First-principles data

crystal	symmetry	system	method	average volume per atom [A^3/atom]	experiment
ordered Zr0.5Hf0.5C	R3m	-	TM	16.0	-
Cu2 Rh1 Ti1	I4/mmm	-	PET-OMAD-S (machine-learned potential)	12.8	-
BaCaAuSb	F-43m	-	DFT (PBEsol)	29.5	-
CoCu7	Fmmm	-	MACE-MPA-0 (machine-learned potential)	11.9	-
Cd2 Hg1 S1 Se2	P3m1	-	MACE-MPA-0 (machine-learned potential)	23.1	-
ordered Sc0.5Ga0.5N	Cm	-	HISS	12.3	-
Al4 Co5 Ge1	P4/mmm	under uniaxial strain of +1% in the [001] direction	MACE-MPA-0 (machine-learned potential)	11.7	-
Al1 Co1 Cu1	I4mm	-	r2SCAN meta-GGA	11.6	-
ZrAuRh	I4mm	-	r2SCAN meta-GGA	17.6	-
ordered In0.8Ga0.2As0.6Sb0.4	Cm	-	r2SCAN meta-GGA	29.8	-
In (indium)	I4/mmm	under uniaxial strain of -2% in the [001] direction	DFT (PBEsol)	25.4	unstrained In (I4/mmm): volume 26.14 Å³/atom (diffraction)
Cd1 Ir1 Sr2	Cm	-	HSE06 hybrid DFT	36.1	-